First-principles data

DFT (PBEsol) gives Co2Si (No. 225) (on the lattice of Ir2Si) (remark: without LO-TO splitting) a highest Γ-point phonon frequency of 294 cm^-1. PET-OMat-S (machine-learned potential) predicts that monoclinic NiP2 (-1.5% biaxial strain in the (010) plane) (remark: without LO-TO splitting) has a highest Γ-point phonon frequency of 466 cm^-1. Tersoff (force field) predicts that SiC (No. 156) (+1.5% biaxial strain in the (11-20) plane) (remark: without LO-TO splitting) has a highest Γ-point phonon frequency of 980 cm^-1. Experiment gives unstrained SiC (3C (zinc blende), F-43m) a highest zone-centre phonon of 797.5 cm⁻¹ (292 K, FTIR reflectance). DFT (PBEsol) gives AlNb4 (I4/m) (remark: without LO-TO splitting) a highest Γ-point phonon frequency of 277 cm^-1.